First-principles data

compound & symmetry & case & functional & mean atomic volume [Å3/atom] & experiment \\
\hline
tetragonal magnesium chloride (MgCl$_2$) & P4$_2$/mnm, No. 136 & - & GGA-PBE & 22 & MgCl2 (P-3m1): volume = 22.68 Å³/atom (diffraction) \\
hexagonal intermetallic NiFe & P$\bar{6}$m2, No. 187 & - & SevenNet-0 (machine-learned potential) & 11 & NiFe (P4/mmm): volume = 11.49 Å³/atom (diffraction) \\
rhombohedral GdZnPO & R$\bar{3}$m, No. 166 & - & GGA-PBEsol & 16 & - \\
trigonal ordered In$_{0.5}$Al$_{0.5}$N & P3m1, No. 156 & - & PET-OMAD-S+D3(BJ) (machine-learned potential) & 13 & - \\
tetragonal barium titanium tin oxide (Ba$_2$TiSnO$_6$) & P4/mmm, No. 123 & (110)-plane biaxial strain: -1.5% & GGA-PBEsol & 13 & - \\
rhombohedral potassium titanium sulfide (KTiS$_2$) & R$\bar{3}$m, No. 166 & - & GGA-PBE & 21 & - \\
MgZnS2 & Cm & -1.2% biaxial strain in the (001) plane & r²SCAN & 21 & - \\
cubic ordered In$_{0.75}$Ga$_{0.25}$P & P$\bar{4}$3m, No. 215 & - & PET-MAD-S 1.6 (machine-learned potential) & 24 & - \\
Co2MoVP4 & P-6m2 & +1.5% uniaxial strain along [0001] & DFT-LDA & 12 & - \\
orthorhombic intermetallic CuIn$_2$ & Amm2, No. 38 & at 1 gigapascals & GGA-PBEsol & 21 & - \\
tetragonal yttrium indium nitride (YIn$_4$N$_5$) & I4/m, No. 87 & - & PET-OMAD-S (machine-learned potential) & 13 & - \\
cubic intermetallic Y$_3$ScCu$_4$ & Im$\bar{3}$m, No. 229 & (001)-plane biaxial strain: +3% & GGA-PBE & 21 & - \\
orthorhombic SbSI & Pnma, No. 62 & - & PET-OMAD-S+D3(BJ) (machine-learned potential) & 26 & volume = 29.73 Å³/atom (diffraction) \\
β-MoB & - & - & r²SCAN & 10 & MoB (I41/amd): volume = 10.23 Å³/atom (diffraction) \\
Cu8SbAs3 & Amm2 & +1% biaxial strain in the (010) plane & r²SCAN & 15 & - \\
monoclinic Zr$_4$GeSb$_7$ & Pm, No. 6 & (001)-plane biaxial strain: -0.8% & PET-MAD-S 1.6 (machine-learned potential) & 23 & - \\